| Compound | Space group | System | Method | Remark | Magnetic moment [μB/atom] | experimental value |
|---|---|---|---|---|---|---|
| Ta₂NbMoCo₈ | P3m1 | +1.6% uniaxial strain parallel to [0001] | r²SCAN | - | 1.27 | - |
| MnS | Fm-3m | - | PBE | not the ground state | 2.40 | - |
| MnCuAlSn | P4mm | +3.6% (001) biaxial strain, out-of-plane dimension fixed | PBE | - | 0.00 | - |
| RuBiCl | P3m1 | - | rev-vdW-DF2 | - | 0.67 | - |
| Fe₅B₂Si | I4/mcm | (001)-plane biaxial strain: -2.4% | AM05 | - | 1.04 | unstrained Fe5B2Si (tetragonal Cr5B3 type, I4/mcm): saturation moment per atom = 1.133 μB (ceramic, 5 K, SQUID magnetometry) |
| K₂VO₃ | Cmcm | - | PBE+U | - | 0.17 | - |
| SrMnSO₂ | P4/mmm | - | LDA | not the ground state | 0.60 | - |
| TbAg₂Ga | Fm3̄m | - | PBEsol | - | 1.48 | - |
| beta-TeVO₄ | - | - | r²SCAN | - | 0.17 | - |
| MgCuO₂ | P6̄m2 | - | AM05 | - | 0.09 | - |
| H₄CoO₂BrCl | Cm | ferromagnetic | TPSS | - | 0.33 | - |
| sodium manganese dioxide | P1̄ | - | LDA | - | 0.00 | - |
| SrPbRu₂O₆ | I4̄2m | +1% (110) biaxial strain, out-of-plane dimension fixed | PBEsol | - | 0.32 | - |
| MgVPCl | P4/mmm | (001)-plane biaxial strain: -2.25% | r2SCAN+rVV10 | - | 0.00 | - |
| Li₂Mn₃GaO₈ | R3̄m | external pressure of 16 GPa | PBEsol | - | 0.57 | - |
| Nd₂AlGaO₆ | R3̄ | - | PBEsol | - | 0.60 | - |
| CrFe₃ | P4/mmm | - | LAK | doubtful | 1.42 | - |
| Li₂MnO₂ | P3̄m1 | - | PBE+U | - | 1.00 | - |
| CrNiBr₆ | - | nanosheet | HSE06 | - | 0.25 | - |
| Fe₂PBi | P6̄m2 | external pressure of 2.5 GPa | PBE | doubtful | 0.49 | - |
| Sr2Mn6As5 | I4/mmm | - | PBE | - | 0.00 | - |
| CoNiCu₂ | P4mm | (001)-plane biaxial strain: -2.4% | LDA | - | 0.45 | - |
| MnCoPd3Ni3 | P-4m2 | - | PBE | - | 1.11 | - |
| LiV2O5 | Pmmn | - | r²SCAN | - | 0.12 | - |
| Mn₂HgCd | Fm3̄m | - | revTPSS | - | 0.00 | - |
| TiNbCrN₃ | P3m1 | - | revTPSS | - | 0.41 | - |
| KAg₃Mn₄F₁₂ | Amm2 | - | PBE+U | - | 0.00 | - |
| FePd₆Au | P4/mmm | (110)-plane biaxial strain: +1% | PBEsol | - | 0.59 | - |
| C14 HfFe₂ | - | +2.25% uniaxial strain parallel to [0001] | PBE | - | 1.02 | unstrained HfFe2 (MgCu2 type, Fd-3m): saturation moment per atom = 0.973 μB |
| MgCdTi₄O₈ | F4̄3m | - | PBE | - | 0.21 | - |
| Sr₂RuSnO₆ | P4/mmm | - | r²SCAN | - | 0.20 | - |
| FePdB2 | Amm2 | - | LDA | - | 0.22 | - |